Calculated properties

1. face-centered cubic palladium: DFT (PBEsol) intraband plasma frequency ω$_{p}$ (isotropic average) 7.470 eV, orientationally averaged ρλ figure of merit 4.076 10⁻¹⁶ Ω m²; vs observed: plasma energy = 5.5 eV
2. TaNbC$_{2}$(11-20) surface [P-6m2], 5.5 Å film: DFT-LDA (remark: doubtful) N(E) within ~0.2 eV of E$_{F}$ 0.270 states/eV per atom
3. Au2O3 [Fdd2], (010) surface, 12.8 Å film: DFT (PBE) (remark: doubtful: it includes the strain energy of another functional's geometry) E$_{surf}$ 1.1 J/m2
4. InGa$_{2}$Al$_{3}$As$_{2}$P$_{4}$ [P1]: MACE-MPA-0+D3(BJ) (machine-learned potential) V/N 22 Å³/atom
5. TaSeTe [P-6m2], substitutional niobium on the tantalum site (Nb$_{\mathrm{Ta}}$) (next to 6 Te), 1 in 8: rev-vdW-DF2 (remark: doubtful) N(E) within ~0.4 eV of E$_{F}$ 0.764 states/eV per atom
6. pyrite-type tin dioxide: MACE-MPA-0 (machine-learned potential) V/N 11 Å³/atom; vs observed: SnO2 (P42/mnm): volume = 11.97 Å³/atom (diffraction)
7. rutile GeO2 [P42/mnm], (100) surface, 6.7 Å film: LAK E$_{vac}$ − E$_{CBM}$ 6.1 eV
8. VMo$_{3}$N$_{4}$ [P-3m1], under -1% of biaxial strain in the (0001) plane: WC N(E) within ~0.4 eV of E$_{F}$ 0.408 states/eV per atom
9. WMoSSe3 [Pmn21], sheet, 1 layer: PBE+D3(BJ) (remark: doubtful) E$_{vac}$ − E$_{CBM}$ 3.6 eV
10. Cu3Au-type Ag$_{3}$Au: PET-MAD-S 1.6 (machine-learned potential) V/N 18 Å³/atom
11. TaNbN$_{2}$(11-20) surface [P-6m2], 4.4 Å film: DFT (PBEsol) WF 4.2 eV
12. Zr$_{2}$Fe(101) surface [I4/mcm], 10.4 Å film: DFT (PBEsol) N(E) within ~0.2 eV of E$_{F}$ 1.234 states/eV per atom
13. Sn$_{2}$GeSi(11-20) surface [R3m], 6.4 Å film, hydrogen-capped: RPBE ionization potential (IP) 4.6 eV
14. Pb5S4Te [R-3m], (11-20) surface, 8.6 Å film: HSE03 ionization potential (IP) 5.0 eV
15. TiNbN$_{2}$ [I4$_{1}$/amd], substitutional tantalum on the niobium site (Ta$_{\mathrm{Nb}}$), 10% Ta: DFT (PBEsol) (remark: doubtful: the cells may differ in a second way, such as a distortion that only some of them made, so their differences needn't come from the stated change) N(E) within ~0.4 eV of E$_{F}$ 0.435 states/eV per atom
16. BeZnO$_{2}$ [P3m1], neutral missing oxygen atom (V$_{\mathrm{O}}$) (next to 1 Be), 36-atom cell, from the pure elements: DFT (PBE) formation enthalpy 3.0 eV
17. HfSnO$_{4}$ [Cmmm], neutral missing hafnium atom (V$_{\mathrm{Hf}}$), 24-atom cell, from the pure elements: MACE-MPA-0 (machine-learned potential) formation enthalpy 17.0 eV
18. Li$_{3}$PSe$_{2}$S$_{2}$ [Fmm2]: DFT (PBE) V/N 22 Å³/atom
19. 6R-calcium disilicide [R-3m], substitutional gallium on the silicon site (Ga$_{\mathrm{Si}}$) (site 1 of 2), 1 in 16: PET-OMAD-S (machine-learned potential) substitutional energy -0.2 eV
20. zinc-blende aluminum phosphide(110) surface [F-43m], 5.8 Å film: r2SCAN meta-GGA ionization potential (IP) 5.8 eV
21. TaNbCN [Pmm2], B substituting for C (next to 2 Nb and 4 Ta), 1 in 8: DFT (PBE) N(E) within ~0.4 eV of E$_{F}$ 0.567 states/eV per atom
22. SiGeO4 [Cmmm]: DFT (PBE) V/N 9 Å³/atom
23. ZrPtSe$_{2}$Te$_{2}$ [Pm], 2D sheet, 2 layers: DFT (PBEsol) N(E) within ~0.2 eV of E$_{F}$ 0.157 states/eV per atom
24. YNbMo4 [No. 216], neutral Mo vacancy defect (v_Mo), supercell size: 24 atoms: DFT (PBE) N(E) within ~0.4 eV of E$_{F}$ 0.873 states/eV per atom